Simulation summary

MACE-MPA-0 (machine-learned potential) run on Fe7Pt (Cmmm) (remark: without LO-TO splitting) finished: highest-frequency Γ mode without LO–TO splitting = 269 cm^-1
GGA-PBEsol run on BeZn3S4 (P3m1) (remark: without LO-TO splitting) finished: highest-frequency Γ mode without LO–TO splitting = 582 cm^-1
GGA-PBEsol run on IrO2 (P42/mnm), +1% uniaxial strain along [001] (remark: without LO-TO splitting) finished: highest-frequency Γ mode without LO–TO splitting = 748 cm^-1; vs observed: unstrained IrO2 (rutile, P42/mnm): highest zone-centre phonon = 752 cm⁻¹ (Raman scattering)
PET-OMAD-S+D3(BJ) (machine-learned potential) run on zinc-blende germanium carbide (remark: without LO-TO splitting) finished: highest-frequency Γ mode without LO–TO splitting = 670 cm^-1